DFT results

| crystal | symmetry | lab value | theory | volume [Å³ per atom] |
|---|---|---|---|---|
| uvarovite garnet Ca₃Cr₂Si₃O₁₂ | - | volume = 10.79 Å³/atom (diffraction) | PBE+D3 | 10.9 |
| zircon-type YAsO4 | I41/amd | volume = 12.40 Å³/atom (diffraction) | HSE06 hybrid DFT | 13.0 |
| Lu5In3 | P63/mcm | - | rVV10 | 27.2 |
| orthorhombic Bi₂S₃ | - | volume = 25.36 Å³/atom (diffraction) | LAK | 28.1 |